DFT results

revPBE predicts that alpha-MnMoO4 [C2/m] has a calculated band gap E$_{g}$ of 1.68 eV.

revTPSS gives β-nickel(II) sulfide a magnetic moment of 0.00 μ_B/atom.

G₀W₀@r2SCAN gives pyrite-type zinc disulfide (geometry: r2SCAN) a calculated smallest direct band-gap energy E$_{g}$,dir of 3.11 eV.

GGA-PBE predicts that diamond-cubic Ge [Fd-3m] has a bulk modulus B of 59 GPa. In the lab, it shows a bulk modulus of 77.8 GPa (single crystal, 298 K, from single-crystal stiffnesses).

revTPSS gives β-gallium(III) selenide a calculated band gap E$_{g}$ of 1.31 eV. As measured, it has a band gap of 2.28 eV (optical absorption edge).

HSE predicts that A15 Nb3Al [Pm-3n] has a spin contribution to the Nb magnetic moment of 0.18 μ_B.

rev-vdW-DF2 gives RuO2 [P42/mnm] a formation energy of -1.18 eV per atom. In the lab, RuO2 (P42/mnm) shows a formation enthalpy of -305 kJ/mol.

SCAN predicts that C14 Cr$_{2}$Ti [P6$_{3}$/mmc] has a spin contribution to the Ti magnetic moment of 0.00 μ_B and a spin contribution to the Cr magnetic moment of 0.00 μ_B.

r2SCANh gives Ba3Zr2S7 [P42/mnm] a formation energy of -2.24 eV per atom.

r²SCAN gives Heusler Pd$_{2}$LiGe [Fm$\bar{3}$m] a cell length a of 6.029 Å. In the lab, it shows a = 6.008 Å (Heusler L21, 300 K, powder XRD).

LDA gives D024 Pd$_{3}$Zr [P6$_{3}$/mmc] a formation energy of -0.89 eV per atom. As measured, it has a formation enthalpy of -338 kJ/mol.

diffusion Monte Carlo predicts that antifluorite lithium sulfide (geometry: r2SCAN) has a crystal cohesive energy of 3.58 eV per atom. Measurements on it find a cohesive energy of 3.625 eV per atom (antifluorite).